Task: estimate the r2SCAN result for Ru3B4 [#166].
Answer: shear modulus G 201 GPa and E 499 GPa

Task: estimate the r²SCAN+DMFT at 600 K with a fixed double counting result for PtNiCo2 [#123] (double counting: fixed, bands: r2scan, kelvin: 600).
Answer: magnetic-ion contribution to the states at the poorer edge of the DMFT gap (0 if there is no gap or a wide band sets it) 0.00 %

Q: What does r²SCAN+rVV10 give for Bi2S5 [#5]?
A: The heat of formation is -0.22 eV/atom.

Task: estimate the HSE06 fit to orders result for rhombohedral FeBiO3 (transition: Néel).
Answer: mean-field Néel temperature T_N from HSE06 energy mapping 714 K, Weiss temperature θ from exchange constants fitted to HSE06 spin-configuration energies -807 K, magnon bandwidth from HSE06 energy mapping 75 meV and spin-wave velocity vsw from exchange constants fitted to magnetic orders in HSE06 26.5 km/s
Measurements on it find a highest magnon energy of 72.5 meV (at 5 K, by inelastic neutron scattering, on co-aligned single crystals).

Q: What does r²SCAN+U give for Er8Mn7O24 [P-1]?
A: The heat of formation is -3.07 eV/atom.

Q: What does r²SCAN+rVV10 give for the Th2NdSb3Te(10-1) surface [#9] (remark: may be polar)?
A: The surface energy per unit area is 1.03 J/m2.

Task: estimate the r2SCAN result for Au2GeP2 [#109].
Answer: mean atomic volume 21.6 Å³ per atom

Task: estimate the r²SCAN+rVV10 result for TiNd3Sb5 [#193].
Answer: D_calc 7.55 g/cm^3, energy above the lowest-energy combination of other phases 29 meV per atom and DOS at EF 0.35 per eV per atom

Q: What does r²SCAN+U+rVV10 give for CrAuF7 [#2]?
A: The maximum atomic magnetic moment μ_max is 1.56 μ_B, the Js is 0.00 T and the lowest energy among non-FM spin configurations, referenced to FM is -3 meV per magnetic atom.

Q: What does r²SCAN+rVV10 give for V3Ti2P5 [#63]?
A: The D_calc is 4.54 g/cm^3, the energy above the lowest-energy combination of other phases is 97 meV per atom, the crystal binding energy relative to isolated atoms is 5.23 eV/atom and the DOS at EF is 0.44 per eV per atom.

Task: estimate the r2SCAN result for Rb2HfIrO6 [Fm-3m].
Answer: D_calc 8.02 g/cm^3, energy above the lowest-energy combination of other phases 27 meV per atom and crystal binding energy relative to isolated atoms 5.20 eV/atom

Q: What does r2SCAN give for the Bi2La7Br6(111) surface [#225]?
A: The work function φ is 2.43 eV.

Q: What does r2SCAN give for Y2O3 [P63cm]?
A: The calculated energy band gap is 3.71 eV.
As measured, Y2O3 (cubic, Ia-3) has a band gap of 5.6 eV.

Q: What does r2SCAN give for NiCuO3 [#11]?
A: The net spin moment is 0.00 μB/atom.

Task: estimate the r²SCAN+rVV10 result for B2O3 [C2].
Answer: net spin moment 0.00 μB/atom

Q: What does r²SCAN+rVV10 give for Ta2TiO7 [#15]?
A: The heat of formation is -3.19 eV/atom.